Computed values

## MgZrRuAl intermetallic (F-43m, No. 216), at the lattice parameters of MgZrRuGa
GGA-PBEsol results
mean distance to the nearest neighbour: 2.783 Å
mean distance from the Al site to its 8 nearest neighbours: 2.783 Å

## lead hafnium titanium oxide (Pb2HfTiO6) (Pmm2, No. 25), (100)-plane biaxial strain: -0.5%
GGA-PBEsol results
lattice constant a: 4.029 Å
lattice constant b: 7.896 Å
lattice constant c: 4.158 Å
density: 9.248 g/cm³
mean distance to the nearest neighbour: 2.040 Å
shortest distance from Pb to its first shell of neighbours: 2.486 Å

## Ga2PN (Ima2), C2 order
GGA-PBEsol results
volume: 15.5 Å³ per atom

## chalcopyrite AgAlS2
GGA-PBE results
volume: 21.8 Å³ per atom
experiment: volume = 20.80 Å³/atom (diffraction)

## ZrNb3Si4 (Pmmm)
PET-OMat-S (machine-learned potential) results
remark: without LO-TO splitting
highest zone-center phonon: 389 cm⁻¹

## lead zirconium niobium oxide (Pb2ZrNbO6) (P4/mmm, No. 123), Pmmm prior to relaxation
rSCAN results
density of states within about 0.2 eV of the Fermi level: 0.368 states/eV per atom
energy relative to the P4/mmm structure: 0.00 meV/atom

## MnP-type PtGe (Pnma, No. 62)
GGA-PBE results
longest distance from Pt to its first shell of neighbours: 3.028 Å

## yttrium cadmium indium oxide (YCd2InO5) (P63/mmc, No. 194)
SevenNet-0 (machine-learned potential) results
lowest optical phonon at the zone centre (negative if imaginary): 23.68 cm⁻¹

## W3MoS4Se4 (P3m1), +2.4% uniaxial strain along [1-100]
PBE+D3(BJ) results
volume: 18.9 Å³ per atom

## cesium palladium fluoride (Cs2PdF6) (Fm-3m, No. 225), uniaxially strained by -2% along [111]
GGA-PBE results
calculated band gap: 2.28 eV

## SnSiO4 (P21, No. 4)
MACE-MPA-0 (machine-learned potential) results
formation energy: -2.23 eV per atom

## Ag3HBr2 (P-3m1, No. 164)
SevenNet-0 (machine-learned potential) results
remark: without LO-TO splitting
highest zone-center phonon: 369 cm⁻¹

## Ga4P2AsSb (Pmm2, No. 25), (100)-plane biaxial strain: -1%
GGA-PBE results
energy relative to the unstrained cell: 2.300 meV/atom
mean in-plane stress, positive in tension: -1.448 GPa

## CoNiGeSi (Pmc21)
MS2 results
density of states within about 0.2 eV of the Fermi level: 0.298 states/eV per atom

## iridium manganese oxide (Ir2Mn4O9) (P-3c1, No. 165)
PBE+U results
calculated gap between filled and empty bands at the mesh's k-points, which can be wider than the band gap (0 if under 0.1 eV): 0.00 eV

## PbCdSeTe (R3m, No. 160), ε = +1.6% along [0001], all other strain components zero
r²SCAN results
remark: doubtful
shortest distance from Se to its first shell of neighbours: 2.875 Å
longest distance from Se to its first shell of neighbours: 3.156 Å